formula & space group & case & experimental value & functional & result \\
\hline
Sc4CoAg3 & P4/mmm, No. 123 & +1.2% uniaxial strain along [001] & - & DFT (PBEsol) & density of states within about 0.2 eV of the Fermi level 0.866 states/eV per atom; spin polarisation near the Fermi level -3.15 %; largest spin moment on one atom 0.639 μB; magnetocrystalline anisotropy (positive for an easy axis) -0.003 meV/atom; magnetocrystalline anisotropy per volume (positive for an easy axis) -0.023 MJ/m³; orbital moment of the most magnetic element 0.038 μB \\
GaB3N2P2 & Pm, No. 6 & - & - & GFN1-xTB (tight binding) & density of states within about 0.2 eV of the Fermi level 0.170 states/eV per atom \\
Ti5Mo4 & P-3m1, No. 164 & +2.4% biaxial strain in the (10-10) plane & - & DFT-LDA & density of states within about 0.2 eV of the Fermi level 1.252 states/eV per atom \\
Zr6InSi & P-6m2, No. 187 & - & - & optB88-vdW & density of states within about 0.2 eV of the Fermi level 0.670 states/eV per atom \\
Zr4CuIn3 & P4/mmm, No. 123 & on the lattice of Zr4AuIn3 & - & r²SCAN+SOC & density of states within about 0.2 eV of the Fermi level 0.575 states/eV per atom \\
AlTi2NbN4 & R3m, No. 160 & on the lattice of CrTi2NbN4 & - & r2SCAN meta-GGA & density of states within about 0.2 eV of the Fermi level 0.308 states/eV per atom \\
LiYbCd & P-6m2, No. 187 & -4.5% uniaxial strain along [11-20], other dimensions held & - & rMS-RPBEl & density of states within about 0.2 eV of the Fermi level 0.669 states/eV per atom \\
ThCuPO & P4/nmm, No. 129 & +2% biaxial strain in the (110) plane, other dimensions held & - & HSE06 hybrid DFT & density of states within about 0.2 eV of the Fermi level 0.015 states/eV per atom \\
Sr2Cu2CoO2S2 & I4/mmm, No. 139 & - & ordered moment = 3.81 μB (for Co, powder neutron diffraction) & DFT (PBEsol) & density of states within about 0.2 eV of the Fermi level 0.392 states/eV per atom; spin polarisation near the Fermi level -68.85 %; largest spin moment on one atom 1.619 μB \\
W2Ir3Co3 & P-6m2 & - & - & mBEEF & density of states within about 0.2 eV of the Fermi level 0.453 states/eV per atom; spin polarisation near the Fermi level 2.34 %; largest spin moment on one atom 1.350 μB \\
WC & P4/nmm & +2.25% biaxial strain in the (100) plane & - & DFT (PBEsol) & density of states within about 0.2 eV of the Fermi level 0.480 states/eV per atom; mean Fermi velocity 7.128 10⁵ m/s; energy relative to the unstrained cell 17.74 meV/atom; mean in-plane stress, positive in tension 12.28 GPa \\
FeRhAl2 & P4/mmm & - & - & PBEsol+SOC & density of states within about 0.2 eV of the Fermi level 0.661 states/eV per atom; largest spin moment on one atom 0.437 μB; largest orbital moment on one atom, in size 0.027 μB \\